rhombohedral Si3B7C3P7 in R3m by PBE => bulk modulus B0 175 GPa
hexagonal MnNiP in P-62m by LDA => max. atomic moment 1.00 Bohr magnetons, saturation magnetization 0.00 T, absolute spin polarisation at the Fermi level 0.0 %, energy advantage of parallel spin alignment over the best alternative arrangement -17 meV per magnetic atom
LiTi2Cl6 in C2/m by r²SCAN+U (remark: the magnetic order is undecided) => net magnetic moment μ 0.33 Bohr magnetons per atom
kesterite Cu2ZnGeS4 by HSE06 => mean atomic volume 18.9 Å3/atom
tetragonal Mo4NiP in P4/mcc by r²SCAN => density 9.40 g/cm³, energy above the lowest-energy combination of other phases 105 meV/atom, atomisation energy per atom 5.28 eV/atom, total density of states (TDOS) at EF 0.65 per eV per atom
tetragonal Si5O8Br4 in I-4 by r²SCAN => density 2.34 g/cm³, energy above the lowest-energy combination of other phases 51 meV/atom, atomisation energy per atom 5.37 eV/atom
IrCd2 in P4/mmm by r²SCAN => total density of states (TDOS) at EF 0.36 per eV per atom
hexagonal LuIr3B in P-6m2 by r²SCAN => mean atomic volume 14.6 Å3/atom
calcite-type InBO3 in R-3c by r²SCAN+rVV10 => bulk modulus B0 179 GPa; vs measured: bulk modulus = 158 GPa (synchrotron powder XRD in a diamond anvil cell at room temperature)
orthorhombic K3Pt5Ge in Imma by r²SCAN => enthalpy of formation -0.31 eV/atom
orthorhombic Y4O4S3 in Amm2 by r²SCAN => mean atomic volume 16.9 Å3/atom
chalcopyrite CdSiAs2 in I-42d by r²SCAN+rVV10 => shear modulus 34 GPa, E 89 GPa
K2NbO3F in I4mm by r²SCAN => mean atomic volume 15.3 Å3/atom
rhombohedral Cu3S8 in R-3 by r²SCAN+rVV10 => enthalpy of formation -0.10 eV/atom
monoclinic Cs4FeCr2F12 in C2/m by r²SCAN+U (remark: the magnetic order is undecided) => max. atomic moment 3.54 Bohr magnetons, saturation magnetization 0.37 T, energy advantage of parallel spin alignment over the best alternative arrangement 0.0 meV per magnetic atom
rhombohedral YbBO3 in R-3c by the Hubbard-I limit (on PBEsol, with multiplets scaled to measurement) => CT energy (filled bands → 4f) 4.0 eV, lanthanide valence in the Hubbard-I approximation 3
monoclinic Fe2TiO5 in C2/c by r²SCAN+U => density 4.74 g/cm³, energy above the lowest-energy combination of other phases 32 meV/atom; vs measured: density = 4.81 g/cm³ (monoclinic, V3O5 type, single crystal, directly measured density, not X-ray)
tetragonal Sr3Lu2O5Cl2 in I4/mmm by r²SCAN => ε∞ (r2SCAN) 3.52
PtF4 in Cmce, no spin by PBE => computed VBM–CBM gap 0.00 eV
rhombohedral InGaSe2 in R3m by DD-RSH-CAM with spin-orbit coupling => offset of the lowest direct gap above the band gap calculated with DD-RSH-CAM 0.00 eV
Pb3Br2ClF3 in Cmme, no spin by r²SCAN => bulk modulus B0 42 GPa
hexagonal ScFeC in P-62m by PBE => enthalpy of formation -0.23 eV/atom
orthorhombic LiAgS in Cmme by PBEsol => enthalpy of formation -0.69 eV/atom
orthorhombic Na3AlH4I2 in Cmcm by PBE => computed VBM–CBM gap 3.94 eV